Simulation summary

* Al2 Hf1 O6 Sr1 (space group P4/mmm, no. 123): DFT-r2SCAN electron effective mass m* 0.59 m0
* Ge1 Si3 (space group R3m, no. 160), +0.75% biaxial strain in the (0001) plane: SevenNet-l3i5 (machine-learned potential) lowest zone-center optical phonon frequency (negative if imaginary) 112.4 cm-1
* Ga2 In1 O6 Sc1 (space group R3, no. 146), +2% uniaxial strain along [1-100], other dimensions held: DFT-PBEsol calculated electronic band gap 2.6 eV
* Mo3 S4 Se4 Sn1 (space group Pmm2, no. 25): WC density of states N(E) averaged over approximately EF ± 0.4 eV 0.237 states/eV per atom
* Ir1 O4 Ru1 (space group Cmmm, no. 65), -0.75% biaxial strain in the (100) plane: DFT-PBEsol calculated electronic band gap 0.0 eV
* Al2 Ca1 O6 Zr1 (space group P4/mmm, no. 123): DFT-PBEsol (remark: without LO-TO splitting) highest-frequency Γ mode without LO–TO splitting 841 cm-1
* aleksite (PbBi2S2Te2): DFT-PBE calculated smallest direct gap 0.346 eV
* Mn1 Zn1 (space group Pm-3m, no. 221): MS2 magnetic moment per atom 1.4 μ_B/atom
* 2H-tungsten diselenide, -1% biaxial strain in the (0001) plane: DFT (LDA) electron effective mass m* 0.40 m0
* As1 Cd2 I1 (space group R3m, no. 160): PBE+D3(BJ) lowest zone-center optical phonon frequency (negative if imaginary) 28.70 cm-1
* Ge2 Si4 W3 (space group Cm, no. 8): DFT (LDA) (remark: doubtful) density of states N(E) averaged over approximately EF ± 0.2 eV 0.120 states/eV per atom
* ZrTiO4 (space group I-4m2): HSEsol calculated electronic band gap 3.7 eV [experiment: ZrTiO4 (alloy, Pbcn): band gap = 3.65 eV (diffuse reflectance at room temperature)]
* MgTi2O4 spinel (space group Fd-3m, no. 227), at 2.5 GPa: revPBE density of states N(E) averaged over approximately EF ± 0.4 eV 0.575 states/eV per atom
* NaS (space group P63/mmc): DFT-PBE enthalpy of formation -0.2 eV atom⁻¹ [experiment: NaS (P-62m): formation enthalpy = -201.3 kJ/mol (298 K)]
* C3 Sn1 (space group P-4m2, no. 115): DFT-PBE volume per atom 10 A^3/atom
* Fe6 Si6 Ta1 (space group P6/mmm, no. 191): PET-OMat-S (machine-learned potential) (remark: not the ground state) bulk modulus B 183 GPa